{"formula": "NiAs-type MoN", "sg": "P6₃/mmc, #194", "xc": "r²SCAN", "DOS near EF (about ±0.2 eV) [states/eV per atom]": 0.453, "mean carrier speed at the Fermi energy [10⁵ m/s]": 7.156}
{"formula": "monoclinic MnPS₃", "sg": "C2/m, #12", "case": "-4.5% [100] uniaxial strain", "xc": "mBJ", "magnetization M [μ_B/atom]": 0.0}
{"formula": "TiSi4C5", "sg": "R3m", "xc": "PBE", "mass per unit volume [g/cm^3]": 3.315, "average nearest-neighbour interatomic distance [Å]": 1.909, "unit cell dimension a [Å]": 3.140, "lattice constant c [Å]": 38.77, "average Ti-site bond length (4 nearest neighbors) [Å]": 2.005}
{"formula": "tetragonal TiRuIrAl", "sg": "P4mm, #99", "case": "(110) plane strained biaxially by +3.6%", "xc": "PBE", "wavenumber of the lowest-lying optical phonon at the Brillouin zone centre (negative if imaginary) [1/cm]": 112.5}
{"formula": "hexagonal Nb₂FeCo₃", "sg": "P6₃/mmc, #194", "xc": "r²SCAN", "magnetization M [μ_B/atom]": 1.2}
{"formula": "ZrSi2", "sg": "Fddd", "case": "on the lattice of TaSi2", "xc": "PBE", "average nearest-neighbour interatomic distance [Å]": 2.558, "average Zr-site bond length (14 nearest neighbors) [Å]": 2.879}
{"formula": "tetragonal BaMnSb₂", "sg": "I4/mmm, #139", "case": "+1.5% [110] uniaxial strain", "xc": "r²SCAN", "largest local spin magnetic moment μ_spin [Bohr magnetons]": 4.162, "E(ε) − E(0) [meV atom⁻¹]": 1.231, "σ_uniaxial (tensile > 0) [GPa]": 0.950, "lab value": "BaMnSb2 (I4/mmm): ordered moment = 3.95 μB (for Mn, at 4 K, by neutron diffraction, on a single crystal)"}
{"formula": "WMoSe3Te", "case": "sheet, -0.75% uniaxial strain along a shortest lattice vector", "xc": "HSE06@PBE", "remark": "doubtful", "electron affinity [eV]": 3.5}